First-principles data

ScRuGa (Imma, no. 74) was studied in r²SCAN, where its electronic density of states near the Fermi level (within about 0.2 eV) equals 0.667 states/eV per atom, its Drude ħω_p (rms average over x, y and z) equals 3.829 eV and its ρ<sub>0λ</sub> averaged over transport directions equals 14.38 10⁻¹⁶ Ω m².

Within GGA-PBEsol, TaNiSi (F-43m) is found to have a stiffness matrix element C44 of 80.96 GPa, a Drude ħω_p (rms average over x, y and z) of 4.716 eV, a ρ<sub>0λ</sub> averaged over transport directions of 9.228 10⁻¹⁶ Ω m², a Poisson's ratio (Voigt–Reuss–Hill average) of 0.327, a longitudinal acoustic velocity (polycrystalline average) of 5.535 km/s and a v<sub>t</sub> (polycrystal) of 2.807 km/s.

RbLuS2 (P63/mmc) was studied in HSE, where its calculated E<sub>g</sub> equals 3.39 eV. As measured, RbLuS2 (R-3m) has a band gap of 4.0 eV (doped, band edge in photoluminescence excitation).

ordered MgZr<sub>0.5</sub>Ti<sub>0.5</sub> (P4mm, no. 99) was studied in WC, where its electronic density of states near the Fermi level (within about 0.2 eV) equals 0.656 states/eV per atom and its ⟨v<sub>F</sub>⟩ equals 3.374 10⁵ m/s.

Co<sub>4</sub>P<sub>4</sub>Se<sub>3</sub>S (R3, no. 146) was studied in LDA+U, where its bulk elastic modulus equals 169 GPa.

Within GGA-PBEsol, Ru5Rh3 (Amm2) is found to have a volume per atom of 13.4 Å³/atom.

Within GGA-PBEsol, Mo<sub>3</sub>Sn (P4/mmm, no. 123) (using the Ta<sub>3</sub>Sn cell parameters) is found to have a ⟨d<sub>NN</sub>⟩ of 2.887 Å and an average nearest-neighbor distance at the 12-coordinate Mo site of 2.969 Å.

La3Se2SF3 (R32) (on the lattice of Y3Se2SF3) was studied in GGA-PBEsol (remark: doubtful), where its ε(0) equals 14.8.

Within rVV10, MoNbS<sub>2</sub>Se<sub>2</sub> (P-6m2, no. 187) (using the MoVS<sub>2</sub>Se<sub>2</sub> cell parameters) is found to have a lowest ω<sub>opt</sub>(Γ) (< 0 if imaginary) of 28.08 cm-1.

Within PET-OMat-S (machine-learned potential), Hf<sub>2</sub>CrN<sub>3</sub> (Immm, no. 71) is found to have a ΔE<sub>f</sub> of -1.33 eV per atom.

Within optPBE-vdW, MnAl (Pm-3m, no. 221) (-0.8% (110) biaxial strain) is found to have a magnetic moment of 0.92 μ_B/atom.

Zn<sub>3</sub>SeTe<sub>2</sub> (Pmm2, no. 25) was studied in r²SCAN, where its lowest ω<sub>opt</sub>(Γ) (< 0 if imaginary) equals 40.20 cm-1, its direction-averaged lattice contribution to the thermal conductivity at 300 K equals 10.27 W/m-K and its lattice thermal conductivity (κ<sub>xx</sub> + κ<sub>yy</sub> + κ<sub>zz</sub>)/3 at 300 K with one isotope per element equals 10.62 W/m-K.